Task: estimate the PET-MAD-S 1.6 (machine-learned potential) result for Y4Au3Cd (P4/mmm).
Answer: heat of formation -0.8 eV atom⁻¹

Task: estimate the DFT (r2SCAN) result for HfRh4Zn2Si (P4/mmm).
Answer: density of states within about 0.2 eV of the Fermi energy 0.203 states/eV per atom

Q: What does r2SCAN+rVV10 give for rhombohedral Pd4Ag3Au (#166) (remark: doubtful: it includes the strain energy of another functional's geometry)?
A: The mixing enthalpy with respect to R-3m PdAg and R-3m PdAu is -14.60 meV per atom.

Q: What does HISS give for tetragonal lead monoxide (PbO) (#87) (+1.2% shear strain between [100] and [001])?
A: The computed direct gap Eg,dir is 2.711 eV.
Experimentally, unstrained PbO (P4/nmm) has a smallest direct gap of 2.84 eV (300 K, optical absorption).

Task: estimate the DFT (LDA) result for hexagonal SrCu2 (#191).
Answer: mean atomic volume 20 Å3/atom

Task: estimate the hybrid DFT (HSE06) result for monoclinic LiGaSTe (#9) (remark: doubtful).
Answer: electron band mass 0.30 m₀

Task: estimate the SevenNet-l3i5 (machine-learned potential) result for monoclinic barium metaniobate (BaNb2O6) (#12) (-1.6% uniaxial strain along [001]).
Answer: minimum optical phonon frequency ω_min at the Γ point (imaginary modes negative) 77.26 1/cm

Task: estimate the DFT-PBEsol result for rhombohedral TaNiSi4 (#166).
Answer: heat of formation -0.3 eV atom⁻¹

Task: estimate the DFT (r2SCAN) result for orthorhombic Sc2Mn2NiRh3 (#69).
Answer: heat of formation -0.7 eV atom⁻¹

Task: estimate the MACE-MPA-0 (machine-learned potential) result for tetragonal Nb3TaMo4 (#123) (remark: without LO-TO splitting).
Answer: top zone-centre optical mode 249 1/cm

Task: estimate the r2SCAN+D3(BJ)-ATM result for monoclinic K4H2SeSI2 (#6).
Answer: mean atomic volume 32 Å3/atom

Q: What does HSE06+D3(BJ) give for trigonal In4Sb2S3 (#164)?
A: The computed band gap is 0.0 eV.

Task: estimate the DFT (r2SCAN) result for HgZn2CdSSe3 (Cm) (+1.5% biaxial strain in the (001) plane) (remark: without LO-TO splitting).
Answer: top zone-centre optical mode 264 1/cm

Task: estimate the hybrid DFT (HSE06) result for InAl2NAs2 (Imm2).
Answer: computed band gap 0.8 eV

Q: What does DFT-PBEsol give for AlInGa2P3As (Cm)?
A: The heat of formation is -0.4 eV atom⁻¹.

Task: estimate the DFT-PBEsol result for Hf2ZrGa3Al6 (Fmmm) (-0.8% biaxial strain in the (001) plane).
Answer: mean atomic volume 17 Å3/atom

Q: What does DFT (r2SCAN) give for hexagonal MgAgBi (#186)?
A: The elastic modulus C33 is 85.27 GPa, the elastic modulus C44 is 6.16 GPa, the ν (Hill average) is 0.411, the polycrystalline longitudinal sound velocity is 2.930 km s⁻¹, the isotropic aggregate VS is 1.139 km s⁻¹ and the θD from the mean sound velocity is 132.2 K.

Q: What does hybrid DFT (HSE06) give for monoclinic In6Bi3Pt (#8)?
A: The mean atomic volume is 29 Å3/atom.

Q: What does HISS give for cubic Sr2TiAlO6 (#225)?
A: The density of states within about 0.2 eV of the Fermi energy is 0.349 states/eV per atom.

Q: What does r2SCAN+D3(BJ) give for monoclinic InBiS3 (#12)?
A: The theoretical density is 5.548 g cm⁻³, the average nearest-neighbor distance ⟨dNN⟩ is 2.584 Å, the lattice constant a is 18.91 Å, the lattice constant b is 4.008 Å, the lattice constant c is 6.644 Å and the angle between the a and c axes of the conventional cell is 93.17 degrees.

Task: estimate the DFT-PBEsol result for magnesium metasilicate post-perovskite (#63) (+3.38% shear strain between [010] and [100]).
Answer: minimum optical phonon frequency ω_min at the Γ point (imaginary modes negative) 200.4 1/cm

Q: What does LDA+SOC give for Ag2MgSnS3Se (Cm) (remark: doubtful: it includes the strain energy of another functional's geometry)?
A: The heat of formation is -0.5 eV atom⁻¹.

Task: estimate the PBEsol+SOC result for cubic ZrAuAl (#216) (remark: doubtful: the gap is so narrow that the bands may be inverted).
Answer: directionally averaged hole effective mass (harmonic mean) 0.222 m₀

Q: What does SCAN+rVV10 give for Ba2AlTaO6 (P4/mmm)?
A: The heat of formation is -3.4 eV atom⁻¹.